First-principles data

When RhCaSi (space group P4/nmm, #129) is calculated with r²SCAN, the ΔHf is -0.89 eV/atom.
When Fe3Na2F8 (space group R-3m, #166) is calculated with r²SCAN+U (remark: the magnetic order is undecided), the max. atomic moment is 3.50 μB, the μ0M is 0.79 T and the magnetic energy difference ΔE = E_other − EFM (lowest-energy other order) is 0.0 meV per magnetic atom.
We ran GGA-PBE on NaCeTi2O6 (space group Pmc21) and found that its incompressibility is 152 GPa.
We ran the learned potential PET-OMATPES, at its own relaxed structure and not DFT's on CrPdTlF6 (space group F-43m, #216) and found that its MLIP-relaxed volume is 15.33 Å³ per atom, its formation energy ΔEf with structures relaxed and evaluated by a machine-learned interatomic potential is -2.275 eV/atom and its MLIP energy above competing phases (MLIP-relaxed structures) is 46 meV atom⁻¹.
When CoK2Br4 (space group P2_1/m, #11) is calculated with r²SCAN+rVV10, the net magnetization is 0.00 μ_B/atom.
When KYCo2O5 (space group P4/mmm) is calculated with r²SCAN+U, the max. atomic moment is 2.71 μB, the μ0M is 0.00 T and the magnetic energy difference ΔE = E_other − EFM (lowest-energy other order) is -365 meV per magnetic atom.
We ran r²SCAN+rVV10 on AgKTe (space group P4/nmm, #129) and found that its ΔHf is -0.73 eV/atom.
We ran HSE on Sr4Ti3O10 (space group I4/mmm) and found that its theoretical band gap is 3.38 eV. Measurements on Sr4Ti3O10 (I4/mmm) find a band gap of 3.39 eV (film, 49.3 nm, in the basal plane, ellipsometry and reflectivity).
We ran r²SCAN on Ba2CuO2Cl (space group R3m) and found that its optical permittivity ε_opt is 3.57.
When MoTl2O4 (space group C2, #5) is calculated with r²SCAN, the ΔHf is -1.68 eV/atom.
When VRbO3 (space group P2_1/m, #11) (no spin) is calculated with r²SCAN+U, the ΔHf is -2.38 eV/atom.
We ran r²SCAN+rVV10 on AgFeCl5 (space group P-1) and found that its crystallographic density Dx is 3.25 g/cc, its decomposition energy (negative if stable) is 10 meV atom⁻¹ and its atomisation energy per atom is 2.98 eV/atom.
We ran r²SCAN on Th3Al2 (space group P4/mbm) (remark: the magnetic order is undecided) and found that its max. atomic moment is 0.14 μB, its μ0M is 0.07 T, its abs(P(EF)) is 0.0 % and its magnetic energy difference ΔE = E_other − EFM (lowest-energy other order) is 1 meV per magnetic atom.
When PbPd2Lu2 (space group P4/mbm, #127) is calculated with r²SCAN, the crystallographic density Dx is 11.96 g/cc, the decomposition energy (negative if stable) is -41 meV atom⁻¹ and the density of states at the Fermi energy is 0.51 per eV per atom.
We ran GGA-PBE on ordered Cs0.5Rb0.5Au (space group P-3m1, #164) and found that its theoretical band gap is 2.18 eV.
When VAgI3 (space group R-3, #148) is calculated with r²SCAN+rVV10, the mean atomic volume is 31.6 Å³ per atom.